[r2SCAN meta-GGA] Ba2Ca2Sb2Se [I4/mmm]: energy of formation = -1.52 eV per atom
[mBEEF] In5N2P2Sb [R3m] (remark: doubtful: it includes the strain energy of another functional's geometry): energy of formation = 0.08 eV per atom
[DFT (PBEsol)] Ba2Pt2Au2BiAsP2 [P4mm]: energy of formation = -0.75 eV per atom
[HSE06+D3(BJ)] ordered Si0.75Ge0.25O2 [I-42m] (remark: doubtful: it includes the strain energy of another functional's geometry): energy of formation = -2.46 eV per atom
[PET-OMat-S (machine-learned potential)] BiTeTl [Pnma]: energy of formation = -0.15 eV per atom
[DFT (PBEsol)] Co3SbSn2 [P4/mmm]: energy of formation = 0.14 eV per atom
[PET-MAD-S 1.6 (machine-learned potential)] Ga5N4Sb [R3m]: energy of formation = -0.43 eV per atom
[r2SCAN meta-GGA] Fe12Ga2SiGe [I4/mmm], spins ferromagnetic (remark: doubtful: it includes the strain energy of another functional's geometry): energy of formation = -0.08 eV per atom
[DFT (PBEsol)] HgPb4S5 [R-3m]: energy of formation = -0.44 eV per atom
[DFT (PBEsol)] C4NbScZr2 [Imma]: energy of formation = -0.78 eV per atom
[PET-OMat-S (machine-learned potential)] Al2Ca2InS8V [P-42m]: energy of formation = -1.20 eV per atom
[r2SCAN meta-GGA] ordered Cs1.5Rb0.5Se [I-42d]: energy of formation = -1.28 eV per atom
[DFT (PBEsol)] InPdSn4 [P4/mmm]: energy of formation = -0.16 eV per atom
[HSE06 hybrid DFT] Ag2HfO6S [R3]: energy of formation = -1.38 eV per atom
[WC] Fe3Se4 [C2/m] (remark: doubtful: it includes the strain energy of another functional's geometry): energy of formation = -0.30 eV per atom [measured: formation enthalpy = -235 kJ/mol, or -0.3479 eV/atom (powder, 298.15 K, assessed thermochemical data)]
[r2SCAN meta-GGA] ordered GaP0.5As0.5 [P4/mmm]: energy of formation = -0.02 eV per atom
[DFT (PBEsol)] Mg3HgSSe3 [Pm]: energy of formation = -0.99 eV per atom
[PET-OMat-S (machine-learned potential)] CoFePt2 [P4/mmm]: energy of formation = -0.16 eV per atom
[r2SCAN meta-GGA] Ba3Ge2Si2 [Immm]: energy of formation = -0.58 eV per atom
[PET-MAD-S 1.6 (machine-learned potential)] C10H8Br2I2Sb2Pt [P-1] (remark: doubtful: it includes the strain energy of another functional's geometry): energy of formation = 0.04 eV per atom
[DFT-LDA] CoGaSc2 [P4/mmm]: energy of formation = -0.56 eV per atom
[rev-vdW-DF2] RbCuGaF6 [P312] (remark: doubtful: it includes the strain energy of another functional's geometry): energy of formation = -2.40 eV per atom
[optB88-vdW] Co8MoTa2W [P3m1] (remark: doubtful: it includes the strain energy of another functional's geometry): energy of formation = -0.11 eV per atom
[DFT (PBEsol)] Rh5Zr [Cmmm]: energy of formation = -0.42 eV per atom
[rev-vdW-DF2] TaIr2 [P6422] (remark: doubtful: it includes the strain energy of another functional's geometry): energy of formation = -0.41 eV per atom
[r2SCAN meta-GGA] OSnTi2 [P63/mmc]: energy of formation = -1.42 eV per atom
[r2SCAN+SOC] AlAsIn4Sb4 [R3m] (remark: doubtful: it includes the strain energy of another functional's geometry): energy of formation = -0.24 eV per atom
[DFT (PBEsol)] Mn5Os [Amm2] (remark: doubtful: the reference from which the result counts may be unsound): energy of formation = -0.02 eV per atom
[revTPSS] Fe2Ga2Ir2TiZr [P-4m2] (remark: doubtful: it includes the strain energy of another functional's geometry): energy of formation = -0.62 eV per atom
[rev-vdW-DF2] Zr3TiTa2Ge4 [Amm2] (remark: doubtful: it includes the strain energy of another functional's geometry): energy of formation = -0.62 eV per atom
[MS1] CoCu4Nb [F-43m] (remark: doubtful: it includes the strain energy of another functional's geometry): energy of formation = 0.09 eV per atom
[PET-OMat-S (machine-learned potential)] Al2C2TaTi3 [Pmm2]: energy of formation = -0.20 eV per atom